Computed values

According to DFT (PBEsol), TaSiC2 in R3m has a cell volume per atom of 12.2 A^3/atom.
According to DFT (PBEsol), In₃GaTe₂Se₂ in C2 has a cell volume per atom of 27.6 A^3/atom.
At the DFT-LDA level, WNb in Cmmm shows a cell volume per atom of 16.2 A^3/atom.
According to DFT (PBE), wolframite-type MnMoO₄ (remark: not the ground state) has a cell volume per atom of 11.5 A^3/atom. In the lab, MnMoO4 (C2/m) shows a volume of 14.23 Å³/atom (diffraction).
According to MACE-MPA-0+D3(BJ) (machine-learned potential), PbCdI4 in P2/m has a cell volume per atom of 38.5 A^3/atom.
At the PET-OMAD-S (machine-learned potential) level, Cd₄MgZnSe₂Te₄ in P3m1 shows a cell volume per atom of 30.8 A^3/atom.
According to DFT (PBEsol), BaTe₂O₆ in Cmcm has a cell volume per atom of 14.6 A^3/atom.
According to PET-OMat-S (machine-learned potential), Sc₂SeTe₂ in P6̄m2 has a cell volume per atom of 30.9 A^3/atom.
According to DFT (PBEsol), CdZn₃O₄ in Pm has a cell volume per atom of 12.9 A^3/atom.
At the PET-MAD-S 1.6 (machine-learned potential) level, B1 AgCl shows a cell volume per atom of 21.5 A^3/atom. In the lab, it shows a volume of 21.33 Å³/atom (diffraction).
At the MACE-MPA-0+D3(BJ) (machine-learned potential) level, Sn3ZnO4 in Pmm2 shows a cell volume per atom of 18.0 A^3/atom.
At the DFT (PBE) level, ZrTiO₄ in P2₁2₁2 shows a cell volume per atom of 11.6 A^3/atom.
According to DFT (PBE), CrNbO4 in I-4m2 has a cell volume per atom of 12.2 A^3/atom.
At the DFT (PBE) level, NaLi2N3O6 in Imm2 shows a cell volume per atom of 11.8 A^3/atom.
At the GFN1-xTB (tight binding) level, Si₇Ge in P4̄3m shows a cell volume per atom of 22.3 A^3/atom.
At the DFT (PBEsol) level, Cs₂ZnCl₄ in P2₁/m shows a cell volume per atom of 32.9 A^3/atom.
At the DFT-LDA level, Si₅Ge₃ in P4̄3m shows a cell volume per atom of 20.8 A^3/atom.
At the r2SCAN meta-GGA level, Sn₃Si₅ in P4̄3m shows a cell volume per atom of 25.2 A^3/atom.
At the rigid-ion Morse (force field) level, Ba2TiSnO6 in Fm-3m shows a cell volume per atom of 13.4 A^3/atom.
According to DFT (PBEsol), HfTaTi₂Ge₄Si₄ in C222 has a cell volume per atom of 15.2 A^3/atom.
According to DFT (PBEsol), Zn₂Sn₂AsP₃ in C2 has a cell volume per atom of 22.9 A^3/atom.
According to r2SCAN meta-GGA, GeSi₃ in R3m has a cell volume per atom of 20.7 A^3/atom.
At the DFT (PBE) level, In₄AlN₂Sb₃ in R3m shows a cell volume per atom of 26.3 A^3/atom.
At the PBE+D3(BJ) level, Mo₂SeTe₃ in Pm shows a cell volume per atom of 23.2 A^3/atom.
According to PBE+D3(BJ), CuInP2Se6 in P-31c has a cell volume per atom of 22.6 A^3/atom.
At the DFT (PBEsol) level, BiOBr in Pnma shows a cell volume per atom of 21.4 A^3/atom. Measurements on BiOBr (P4/nmm) find a volume of 20.64 Å³/atom (diffraction).
At the PET-MAD-S 1.6 (machine-learned potential) level, CuAu-ordered InGaSb2 in P-4m2 shows a cell volume per atom of 31.9 A^3/atom.
At the rigid-ion Morse (force field) level, alpha-quartz SiO₂ in P3₂21 shows a cell volume per atom of 12.7 A^3/atom. Experimentally, SiO2 (P3221) has a volume of 12.56 Å³/atom (298 K, diffraction).
According to DFT (PBE), HfB₂ in Cmmm has a cell volume per atom of 10.0 A^3/atom. When HfB2 (P6/mmm) is measured, the volume is 9.90 Å³/atom (diffraction).
According to MACE-MPA-0+D3(BJ) (machine-learned potential), Cs₂Au₂I₃Cl₃ in Fmm2 has a cell volume per atom of 37.2 A^3/atom.
According to SCAN, Cs₂Pb₂IBr₅ in I4/mmm has a cell volume per atom of 42.6 A^3/atom.
At the GFN1-xTB (tight binding) level, Mo₃WSe₁₂ in P4 shows a cell volume per atom of 26.5 A^3/atom.